Simulation summary

| compound | space group | case | theory | remark | result | measured |
|---|---|---|---|---|---|---|
| ScTaO4 | I41/a | +2.25% shear strain between [110] and [001] | r²SCAN | doubtful: the result may have an error that comes from the set-up or the analysis | electron band mass 1.94 m₀ | - |
| Co2Ni2Al3 | R-3m | - | PET-OMat-S (machine-learned potential) | - | lowest q = 0 optical phonon frequency ν_opt (minus sign if imaginary) 69.34 1/cm | - |
| Ni₃PdSi₄ | Pm | +0.5% axial strain in the [100] direction | GGA-PBE | - | a-axis lattice constant 5.338 Å; b-axis length 3.357 Å; lattice parameter c 5.797 Å; crystallographic density D_x 6.311 g/cc; nearest-neighbor distance averaged over all atoms 2.323 Å; smallest first-neighbour distance of nickel 2.261 Å | - |
| cadmium monoxide | Fm3̄m | - | PET-OMat-S (machine-learned potential) | without LO-TO splitting | highest phonon wavenumber at q = 0 (without LO–TO splitting) 232 1/cm | highest zone-centre phonon 262 cm⁻¹ (rocksalt, infrared measurements) |
| CdPbO2 | - | sheet, +2% biaxial strain in its plane | GGA-PBEsol | - | calculated energy band gap 1.53 eV | - |
| ordered GaSe₀.₅S₀.₅ | - | isolated sheet | SCAN | without LO-TO splitting | highest phonon wavenumber at q = 0 (without LO–TO splitting) 351 1/cm | - |
| InTe | P63/mmc | - | PET-MAD-S 1.6 (machine-learned potential) | - | volume per atom 36.4 A^3/atom | InTe (Fm-3m): volume 29.22 Å³/atom (diffraction) |
| PtAu | P4/mmm | - | PET-OMAD-S (machine-learned potential) | - | lowest q = 0 optical phonon frequency ν_opt (minus sign if imaginary) 107.3 1/cm | - |
| BaSiO3 | Amm2 | - | AM05 | - | volume per atom 13.3 A^3/atom | - |
| KTaO3 | Pm-3m | - | GGA-PBE | - | volume per atom 13.1 A^3/atom | volume 12.69 Å³/atom (298 K, diffraction) |
| TiTaCSn | P3m1 | - | GGA-PBEsol | - | crystallographic density D_x 8.322 g/cc; nearest-neighbor distance averaged over all atoms 2.321 Å; a-axis lattice constant 3.224 Å; lattice parameter c 15.94 Å; first-shell ⟨d⟩ at the Ti site 2.789 Å | - |
| Li2HOCl | Pnma | - | GGA-PBE | doubtful | orientationally averaged effective hole mass (harmonic average) 3.940 m₀ | - |
| Sn₂ZnMg₃O₈ | R3̄m | - | MACE-MPA-0 (machine-learned potential) | - | lowest q = 0 optical phonon frequency ν_opt (minus sign if imaginary) 137.3 1/cm | - |
| Co₃RuSi₄ | R3 | -4.5% axial strain in the [11̄00] direction | GGA-PBEsol | - | DOS near E_F (about ±0.2 eV) 0.606 states/eV per atom; spin polarization near the Fermi level -22.97 %; maximum local spin moment 0.235 μB; axial stress under uniaxial loading (tensile positive) -14.85 GPa | - |
| VNb₂Ta₂N₅ | C2/m | P = 6 GPa | PET-OMAD-S (machine-learned potential) | - | volume per atom 10.0 A^3/atom | - |
| Ga₃Re | P4₂/mnm | - | GGA-PBEsol | - | DOS near E_F (about ±0.4 eV) 0.500 states/eV per atom | - |
| Hf2PtNiGe2 | P-4m2 | +2% biaxial strain in the (001) plane, other dimensions held | GGA-PBEsol | - | strain energy per atom 14.83 meV atom⁻¹; mean biaxial stress (tension positive) 6.420 GPa | - |
| ordered ZnS₀.₅Se₀.₅ | P4̄m2 | - | PET-OMat-S+D3(BJ) (machine-learned potential) | - | total energy with respect to the P3m1 structure -6.32 meV atom⁻¹ | - |
| Sn₂PbBaF₈ | - | isolated sheet, +1.5% in-plane biaxial strain | HSE | - | calculated smallest direct gap 5.491 eV | - |
| HfF₂I₂ | Cmmm | - | HSE06@PBE | - | calculated smallest direct gap 2.937 eV | - |
| ReNbS₃Se | P3m1 | - | DFT-LDA | - | DOS near E_F (about ±0.2 eV) 0.782 states/eV per atom | - |
| In7AlAs3Sb5 | P3m1 | - | GGA-PBEsol | - | calculated energy band gap 0.00 eV | - |
| Pb₃PSb | P2 | ordered variant in P2 | WC | doubtful: it includes the strain energy of another functional's geometry | ΔE relative to the Pmm2 configuration 12.24 meV atom⁻¹ | - |
| ordered PbSe₀.₅Te₀.₅ | R3̄m | - | SevenNet-0 (machine-learned potential) | - | Voigt–Reuss–Hill shear modulus 20.64 GPa; Young's modulus (Voigt–Reuss–Hill average) 53.13 GPa; elastic stiffness coefficient c11 66.48 GPa; elastic stiffness coefficient c12 23.62 GPa; elastic stiffness coefficient c13 33.60 GPa; elastic stiffness coefficient c33 59.56 GPa | - |